DFT results

DFT-r2SCAN run on ε-indium monoselenide finished: computed widest gap near the Fermi level = 0.836 eV, computed gap between filled and empty levels = 0.836 eV; vs observed: band gap 1.31 eV (4 K, near-band-edge photoluminescence peak)
DFT-PBEsol run on Nb2W2Mo3C7 (P3m1, trigonal), P_{C} (site 1 of 7), 14.3% P doping finished: density of states within about 0.4 eV of the Fermi level = 0.337 states/eV per atom